Simulation summary

With PBE, we obtain for B1 Na1 Si1 [P4/nmm] a cell volume per atom of 17.1 Å³ per atom.

Calculations on RbTiF4 [P4/mbm] with r2SCAN+U yield a cell volume per atom of 16.1 Å³ per atom.

With r2SCAN, we obtain for Mn3 Ni1 S6 [C2/m] a cell volume per atom of 17.2 Å³ per atom.

When Ag1 Li2 Sb1 (F-43m) is measured, the volume is 17.83 Å³/atom (diffraction). Calculations on Ag1 Li2 Sb1 [F-43m] with r2SCAN yield a cell volume per atom of 18.1 Å³ per atom.

With PBE, we obtain for MgCoGa2 [P21/c] a cell volume per atom of 15.4 Å³ per atom.

In experiments on Mo2N (I41/amd), the volume is 11.76 Å³/atom (diffraction). Calculations on β-Mo2N with r2SCAN yield a cell volume per atom of 11.9 Å³ per atom.

Calculations on Ga1 Mo1 Ru2 [Fm-3m] with PBE yield a cell volume per atom of 14.4 Å³ per atom.

With r2SCAN, we obtain for Ce1 F2 O1 [P63/mmc] a cell volume per atom of 12.0 Å³ per atom.

As measured, B1 Cs1 F4 (Pnma) has a volume of 18.14 Å³/atom (diffraction). Calculations on B1 Cs1 F4 [P4/nbm] with r2SCAN0 yield a cell volume per atom of 17.6 Å³ per atom.

Experimentally, Mo1 O7 P2 (Pa-3) has a volume of 12.53 Å³/atom (diffraction). Calculations on Mo1 O7 P2 [C2] with r2SCAN+U yield a cell volume per atom of 12.1 Å³ per atom.

With r2SCAN, we obtain for Al1 B2 Cr3 [Pmmn] a cell volume per atom of 9.9 Å³ per atom.

With r2SCAN, we obtain for As1 Mn3 Te2 [R-3m] a cell volume per atom of 21.9 Å³ per atom.

Calculations on C1 F1 La1 N2 [Cmcm] with r2SCAN yield a cell volume per atom of 13.3 Å³ per atom.

Calculations on LiBaN [Pnma] with r2SCAN yield a cell volume per atom of 18.6 Å³ per atom.

In experiments on In2 Mg1 S4 (Fd-3m), the volume is 21.80 Å³/atom (diffraction). With r2SCAN, we obtain for In2 Mg1 S4 [I-4] a cell volume per atom of 25.6 Å³ per atom.

With r2SCAN+rVV10, we obtain for Eu2 H2 Mg1 O2 [I4/mmm] a cell volume per atom of 13.7 Å³ per atom.